PBE+rVV10L run on WMoSe2Te2 (P3m1, No. 156), -1.5% (0001) biaxial strain, out-of-plane dimension fixed finished: hole conductivity effective mass (directional harmonic mean) = 1.152 mₑ
r2SCAN meta-GGA run on YTiSi (P4/nmm) finished: total magnetic moment per atom = 0.15 Bohr magnetons per atom
PBE+D3(BJ) run on ordered Al2S1.5Se1.5 (P2/m, No. 10), +1.5% uniaxial deformation along [100], cell otherwise fixed finished: strain energy = 1.901 meV atom⁻¹, uniaxial stress (tension positive) = 2.106 GPa
DFT (PBEsol) run on NbTaSiGe (Pmm2), at 10 GPa finished: density of states N(E) averaged over approximately EF ± 0.2 eV = 0.355 states/eV per atom
revPBE run on VPd3Ni2SiGe2 (Pm, No. 6), +2.4% (001) biaxial strain finished: calculated E_gap = 0.00 eV
DFT (PBEsol) run on ordered Ga1.5Al0.5O3 (Cm, No. 8) finished: enthalpy of formation = -2.21 eV per atom
GW (G₀W₀@PBE) run on rock-salt KCl (Fm-3m), -2.4% biaxial strain in the (001) plane finished: calculated E_gap = 7.97 eV [measured: unstrained KCl (NaCl type, Fm-3m): band gap 8.5 eV]
SevenNet-0 (machine-learned potential) run on Ca2ZrRuO6 (C2/m, No. 12) finished: min. optical phonon freq. at Γ (imag. as negative) = 59.74 1/cm
DFT (PBE) run on MgZn2S2Se (P3m1) finished: hole conductivity effective mass (directional harmonic mean) = 0.369 mₑ, G_VRH = 25.75 GPa, polycrystalline Young's modulus (Hill) = 67.63 GPa, elastic stiffness constant C11 = 102.1 GPa, elastic stiffness constant C12 = 42.73 GPa
r2SCAN+rVV10 run on Fe2Si3 (P-4c2, No. 116) finished: hole conductivity effective mass (directional harmonic mean) = 0.532 mₑ
DFT (PBE) run on ZrTi3O8 (C222), +1.5% biaxial strain in the (010) plane finished: strain energy = 4.381 meV atom⁻¹, ⟨σ∥⟩ (tension positive) = 3.795 GPa
rev-vdW-DF2 run on Janus MoSSe, using the GeSSe cell parameters finished: min. optical phonon freq. at Γ (imag. as negative) = 97.96 1/cm
DFT (PBEsol) run on Cd3ZnS2Se2 (R3m, No. 160), +3% (11-20) biaxial strain finished: strain energy = 12.18 meV atom⁻¹, ⟨σ∥⟩ (tension positive) = 2.731 GPa
optB88-vdW run on AlB2-type HfB2 finished: volume = 9.9 Å³/atom [measured: volume 9.90 Å³/atom (diffraction)]
DFT (PBE) run on Ta3V8W (R3m, No. 160), +2.4% (0001) biaxial strain finished: density of states N(E) averaged over approximately EF ± 0.4 eV = 0.840 states/eV per atom, strain energy = 12.41 meV atom⁻¹, ⟨σ∥⟩ (tension positive) = 5.927 GPa
rigid-ion Morse (force field) run on Ba2ZrTiO6 (Pmm2, No. 25), under +0.75% shear between [001] and [100] (remark: doubtful) finished: strain energy = 0.239 meV atom⁻¹, tangential stress = 0.735 GPa
DFT (PBEsol) run on ordered Ge0.1Si0.9 (Imm2, No. 44), under +2.25% shear between [100] and [001] (remark: doubtful: the gap is so narrow that the bands may be inverted) finished: me* = 0.28 mₑ
DFT (PBEsol) run on ScGaN2 (R-3m) finished: D_calc = 5.763 g cm⁻³, ⟨dNN⟩ = 2.163 Å, a-axis lattice constant = 3.090 Å, c = 29.84 Å, average distance from the Ga site to its 6 nearest neighbors = 2.147 Å
PET-OMat-S (machine-learned potential) run on InGaAl2N4 (P-42m, No. 111), -0.8% strain applied along the [001] axis finished: volume = 12.1 Å³/atom
DFT (PBE) run on BiTe (R-3m, No. 166), -1% (0001) biaxial strain finished: volume = 33.6 Å³/atom [measured: unstrained BiTe (P-3m1): volume 33.89 Å³/atom (diffraction)]
DFT-LDA run on NiSi2 (Fm-3m, No. 225), -1.5% (001) biaxial strain finished: volume = 12.5 Å³/atom [measured: unstrained NiSi2 (Fm-3m): volume 13.17 Å³/atom (diffraction)]
DFT (PBEsol) run on CaF2-type CoSi2 (remark: without LO-TO splitting) finished: highest Γ-point phonon frequency = 344 1/cm
DFT (PBE) run on BaAg2SnSe4 (I222), +3% uniaxial strain along [001] finished: longest center-to-vertex distance in the Ag coordination polyhedron = 2.564 Å, mean transverse strain ε_trans = -0.897 %
DFT (PBEsol) run on CaCuSe2 (P4/mmm, No. 123) finished: elastic stiffness constant C13 = 24.24 GPa, elastic stiffness constant C33 = 57.90 GPa, elastic stiffness constant C44 = 9.59 GPa, Voigt-Reuss-Hill Poisson ratio ν_VRH = 0.360, polycrystalline P-wave velocity = 3.978 km s⁻¹, polycrystalline transverse sound velocity = 1.860 km s⁻¹
rVV10 run on WMoTe4 (P-6m2) (remark: without LO-TO splitting) finished: highest Γ-point phonon frequency = 271 1/cm
PET-MAD-S 1.6 (machine-learned potential) run on ScNbH2 (Pmmm, No. 47), +2.4% (100) biaxial strain finished: min. optical phonon freq. at Γ (imag. as negative) = 201.2 1/cm
DFT (PBEsol) run on InGaAl2P4 (R3m, No. 160), -0.75% strain applied along the [0001] axis finished: a-axis lattice constant = 3.938 Å, c = 76.63 Å, D_calc = 3.508 g cm⁻³, ⟨dNN⟩ = 2.372 Å, shortest Al nearest-neighbour distance = 2.344 Å, longest center-to-vertex distance in the Al coordination polyhedron = 2.390 Å
rigid-ion Morse (force field) run on ordered Ge0.25Si0.75O2 (C2/m, No. 12), +2% (010) biaxial strain finished: strain energy = 8.132 meV atom⁻¹, ⟨σ∥⟩ (tension positive) = 7.176 GPa
WC run on HfVNb2N4 (P2/m, No. 10) finished: density of states N(E) averaged over approximately EF ± 0.2 eV = 0.535 states/eV per atom
DFT (PBEsol) run on LiAsF6 (R-3, No. 148), using the LiPF6 cell parameters finished: ⟨dNN⟩ = 1.784 Å, average distance from the As site to its 6 nearest neighbors = 1.755 Å
PET-OMAD-S (machine-learned potential) run on Li2ClF (P4/mmm, No. 123), +3% uniaxial deformation along [100], cell otherwise fixed (remark: without LO-TO splitting) finished: highest Γ-point phonon frequency = 507 1/cm
DFT (PBE) run on In5GaAs6 (Cm, No. 8), +3.6% (001) biaxial strain, out-of-plane dimension fixed finished: strain energy = 25.47 meV atom⁻¹, ⟨σ∥⟩ (tension positive) = 3.666 GPa